DFT results

evGW@r²SCAN gives CdMgSSe (Pmm2) a calculated Eg^dir of 3.418 eV.
GW (G0W0 from r²SCAN) gives Y2OSeF2 (R-3m) a calculated Eg^dir of 4.388 eV.
HSE06 predicts that YAgSe2 (C2/m) (biaxial ε∥ = -0.5%, (010) plane) has a calculated Eg^dir of 2.627 eV.
HSE06 gives KGeSb (R3m) a calculated Eg^dir of 0.814 eV.
GW (G0W0 from r²SCAN) gives CaY2O4 (Cmcm) a calculated Eg^dir of 5.213 eV.
DD-r²SCANH predicts that cadmium diphosphide (CdP2) (I4122) has a calculated Eg^dir of 2.189 eV. Measurements on CdP2 (P43212) find a band gap of 2.02 eV (single crystal, 293 K).
HSE06 predicts that rock-salt barium oxide (under an applied pressure of 4 GPa) has a calculated Eg^dir of 3.182 eV. Measurements on BaO (NaCl type, Fm-3m) at ambient pressure find a smallest direct gap of 3.98 eV (single crystal, 2 K, direct gap at X point).
GGA-PBEsol predicts that gamma-Sr2GeSe4 has a calculated Eg^dir of 1.685 eV. In experiments on Sr2GeSe4 (Ama2), the band gap is 2.0 eV (optical).
HSE12s+SOC gives Sn2Si3 (R-3m) a calculated Eg^dir of 0.296 eV.
HSE12s gives FeSi-type ruthenium monosilicide (P213) (biaxial ε∥ = +2.25%, (001) plane) a calculated Eg^dir of 0.760 eV. As measured, unstrained RuSi (P213) has a band gap of 0.31 eV (activated resistivity).
r²SCAN gives ScZn2SbSO5 (P1) a calculated Eg^dir of 2.196 eV.
HSE06 gives RbCd4P2As (P4/mmm) (on the lattice of RbMg4P2As) a calculated Eg^dir of 0.943 eV.
r²SCAN gives Ge3SeTe2 (P3m1) (biaxial ε∥ = +1.2%, (0001) plane) a calculated Eg^dir of 0.819 eV.
HSE06 predicts that RbK2LaBr6 (R3) (biaxial ε∥ = +0.5%, (0001) plane) has a calculated Eg^dir of 5.775 eV.
MS2 gives ScAuSe2 (R3m) a calculated Eg^dir of 1.093 eV.
LDA predicts that Cs2BaCaZnSe4 (Cm) (biaxial ε∥ = +1%, (010) plane) has a calculated Eg^dir of 1.408 eV.